DFT results

We ran DFT (LDA) on Ag3Sn (space group Fm-3m, #225) and found that its volume is 17.7 Å³/atom. Experiment gives Ag3Sn (Pmmn) a volume of 18.49 Å³/atom (diffraction).
We ran GFN1-xTB (tight binding) on NbW3Se8 (space group Imm2) and found that its volume is 18.5 Å³/atom.
We ran PBE+U on F11FeHf2Li (space group C2/m, #12) and found that its volume is 14.0 Å³/atom.
When GeSi (space group Pm, #6) (-1% [001] uniaxial strain) is calculated with MACE-MPA-0 (machine-learned potential) (remark: without LO-TO splitting), the highest zone-center phonon frequency is 407 cm-1. When Si0.5Ge0.5 (diamond-type random alloy, Fd-3m) is measured, the highest zone-centre phonon is 490 cm⁻¹ (film, 300 K, Raman scattering).
When Si4TaTi2V (space group Pmmm, #47) is calculated with DFT (r2SCAN), the density of states within about 0.2 eV of the Fermi level is 0.486 states/eV per atom.
We ran MACE-MPA-0 (machine-learned potential) on K2O8ScTa2 (space group P4/mmm, #123) and found that its volume is 15.7 Å³/atom.
When CoNiSi2 (space group P4/mmm) (-2.4% biaxial strain in the (100) plane) is calculated with GFN1-xTB (tight binding), the volume is 11.7 Å³/atom.
When AuPd5Sn2 (space group Amm2, #38) (at 4 GPa) is calculated with optB88-vdW, the volume is 16.7 Å³/atom.
We ran DFT (PBEsol) on VSe (space group P63mc) and found that its net magnetic moment is 1.50 μB/atom.
We ran PW91 on molybdenum (Mo) ((001) biaxial strain, ε = +0.75%) and found that its density of states within about 0.2 eV of the Fermi level is 0.636 states/eV per atom and its mean Fermi velocity is 7.775 10⁵ m/s.
When Ga6SeS5 (space group Cm) (+1% biaxial strain in the (100) plane) is calculated with PBE+D3(BJ), the volume is 22.5 Å³/atom.
We ran DFT (PBEsol) on CoFeHfNi (space group P4mm, #99) and found that its net magnetic moment is 0.89 μB/atom.
We ran DFT (LDA) on stannite Cu2CdSnSe4 (space group I-42m) and found that its volume is 23.6 Å³/atom. In the lab, Cu2CdSnSe4 (I-42m) shows a volume of 24.26 Å³/atom (diffraction).
We ran PBE+D3(BJ) on Al4AsN2P (space group Imm2, #44) (remark: doubtful) and found that its density of states within about 0.2 eV of the Fermi level is 0.026 states/eV per atom.
When AuCu2Ni3Sn2 (space group Pm, #6) (+2.4% biaxial strain in (001), no Poisson relaxation) is calculated with DFT (PBEsol), the mean distance to the nearest neighbour is 2.608 Å, the shortest distance from Cu to its first shell of neighbours is 2.524 Å and the longest distance from Cu to its first shell of neighbours is 2.961 Å.
When AlGaS3 (space group Cm, #8) is calculated with DFT (PBEsol), the volume is 18.8 Å³/atom.